Calculated properties

Compound  Space group  Case  Functional  Remark  Result  expt.
Cd1 Pb5 Se6  No. 12  -  optPBE-vdW  -  calculated lowest direct band-gap energy E_dir 0.927 eV  -
Ag1 Al2 Au1 La8  No. 139  [100]–[001] shear strain: +1.5%  DFT (r2SCAN)  -  average nearest-neighbor distance 3.234 angstrom; minimum first-shell distance around Ag 3.251 angstrom; maximum distance from Ag to its first-shell neighbors 3.290 angstrom  -
Br6 Li2 Na1 Sb1  No. 148  in the unit cell of NaLi2AsBr6  r2SCAN+D3(BJ)-ATM  -  low-frequency dielectric constant 10  -
Cl6 Ga1 Mg1 Tl1  No. 149  -  hybrid DFT (HSE06)  -  calculated energy band gap 4.6 eV  -
Cu1 Ge1 Nb1  No. 139  -  DFT (PBEsol)  -  intrinsic resistivity at 300 K 23 uOhm cm  -
KAgTl2O2  Cm  on the lattice of KNaTl2O2  DFT (PBEsol)  -  softest optical mode frequency at q = 0 (negative if unstable) 41.71 1/cm  -
Ag1 Cd2 Ga1 S2 Se2  No. 42  -  r2SCAN+D3(BJ)-ATM  doubtful: it includes the strain energy of another functional's geometry  formation enthalpy -0.7 eV/atom  -
Al1 Ga2 N4 Sc1  No. 65  -  TPSS  -  cell volume per atom 10 Å3/atom  -
C3 Ge1 Si4  No. 215  +1.6% equibiaxial strain in (001), other strain components zero  HSE03  -  calculated energy band gap 0.0 eV  -
Ag1 Ga1 Se2  No. 115  -  DFT (r2SCAN)  -  cell volume per atom 25 Å3/atom  Ag1 Ga1 Se2 (I-42d): volume = 24.26 Å³/atom (diffraction)
YInAl2N4  I-4  +4.5% biaxial strain in the (001) plane, other dimensions held  DFT (PBEsol)  -  softest optical mode frequency at q = 0 (negative if unstable) 161.0 1/cm  -
Ge3 N4  No. 159  under uniaxial strain of -2.4% in the [11-20] direction  DFT (r2SCAN)  -  calculated energy band gap 2.9 eV  -
K1 Mg2 P2 Rb1  No. 99  -  DFT (PBEsol)  -  softest optical mode frequency at q = 0 (negative if unstable) 85.89 1/cm; Tr(κ_L)/3 at 300 K 2.900 W/(m·K); lattice contribution to the thermal conductivity normal to the c axis at 300 K 3.821 W/(m·K); phonon thermal conductivity along the c-axis at 300 K 1.058 W/(m·K); directionally averaged lattice thermal conductivity at 300 K without isotope scattering 2.943 W/(m·K)  -
Nb4MoAl  P4/mmm  -  PET-MAD-S 1.6 (machine-learned potential)  -  incompressibility 148 GPa  -
Cu2 F6 Sr1  No. 162  -  DFT (r2SCAN)  -  formation enthalpy -2.5 eV/atom  -
Mg4 Se5 Zn1  No. 160  -  r2SCAN+D4  doubtful: it includes the strain energy of another functional's geometry  formation enthalpy -1.3 eV/atom  -
Ca2 S3 Sc1  No. 164  -  DFT (r2SCAN)  -  C33 134.8 GPa; C44 63.06 GPa; Hill-averaged Poisson ratio 0.214; longitudinal wave velocity of the polycrystalline aggregate 7.006 km/s; polycrystalline transverse sound velocity 4.225 km/s; elastic-constant Debye temperature T_D 504.8 K  -
C4 Si3 Zr1  No. 115  -  DFT (PBEsol)  -  softest optical mode frequency at q = 0 (negative if unstable) 125.1 1/cm  -
SrGaB2O6  R-3  -  MACE-MPA-0 (machine-learned potential)  -  C44 29.93 GPa; Hill-averaged Poisson ratio 0.348; longitudinal wave velocity of the polycrystalline aggregate 6.262 km/s; polycrystalline transverse sound velocity 3.025 km/s; elastic-constant Debye temperature T_D 443.5 K  -
CsRbNaAlH6  F-43m  +0.5% biaxial strain in the (001) plane  HISS  -  calculated lowest direct band-gap energy E_dir 4.140 eV  -
MgI2  R-3m  -  DFT (LDA)  -  softest optical mode frequency at q = 0 (negative if unstable) 67.33 1/cm  -
Au1 Cu2 Ir6 Ta3  No. 71  -  MACE-MPA-0 (machine-learned potential)  -  polycrystalline transverse sound velocity 2.412 km/s; elastic-constant Debye temperature T_D 326.3 K  -
CuY3N  Pm-3m  -  PET-MAD-S 1.6 (machine-learned potential)  -  incompressibility 85 GPa  -
YTlSe2  R-3m  -  DFT (r2SCAN)  -  low-frequency dielectric constant 22  -